First-principles data

We ran r2SCAN+U on rhombohedral lanthanum magnesium nickel oxide La2MgNiO6 [R-3, rhombohedral] and found that its calculated least direct gap is 1.80 eV.
We ran r²SCAN on monoclinic Sc6AsS5 [C2/m, monoclinic] and found that its density is 3.85 g/cm³, its energy above competing phases is 12 meV/atom, its cohesive energy is 5.51 eV/atom and its states at Fermi level is 0.50 per eV per atom.
We ran r²SCAN on the (201) surface of MnFe5 [P4/mmm] and found that its surface energy is 2.33 J/m2.
We ran r²SCAN on orthorhombic MnCo4Al3 intermetallic [Pmmm, orthorhombic] and found that its bulk modulus is 172 GPa.
We ran r2SCAN+rVV10 on orthorhombic AgSbTe [Pnma, orthorhombic] and found that its net moment is 0.00 μB/atom.
When the (001) surface of Hf3Co4Ge2Si2 [Immm] is calculated with r²SCAN, the surface energy is 1.93 J/m2.
As measured, VO2 (monoclinic M1, P21/c) has a bulk modulus of 213 GPa (300 K, high-pressure powder XRD). We ran HSE06 on triclinic vanadium dioxide (VO2) [P-1, triclinic] and found that its Young's modulus in HSE06 is 165 GPa, its shear modulus in HSE06 is 62 GPa and its bulk modulus is 160.3 GPa.
We ran PBEsol+DMFT at 600 K with a fixed double counting, paramagnetic on perovskite Ti3AlN and found that its paramagnet's gap by DMFT is 0.0 eV, its mass enhancement by DMFT is 1.23, its electronic heat capacity coefficient γ by DMFT, per formula unit is 11.9 mJ/(mol K²), its largest instantaneous local moment along one axis by DMFT is 1.61 μB and its paramagnet's largest lasting local moment along one axis by DMFT is 0.18 μB.
When corundum-type vanadium(III) oxide [R-3c, rhombohedral] is calculated with the RPA on the spins' coupling (on r2SCAN+U's orbitals), the lead of parallel spins by the RPA is -39 meV per magnetic atom.
We ran r²SCAN on orthorhombic HfPdAl intermetallic [Amm2, orthorhombic] and found that its density is 10.25 g/cm³, its energy above competing phases is 81 meV/atom, its cohesive energy is 5.37 eV/atom and its states at Fermi level is 0.58 per eV per atom.
We ran r²SCAN on Ti6PtSb [Pm-3] and found that its net moment is 0.00 μB/atom.
We ran r2SCAN+rVV10 on tetragonal vanadium telluride V3Te2 [I4/mmm, tetragonal] and found that its net moment is 0.17 μB/atom.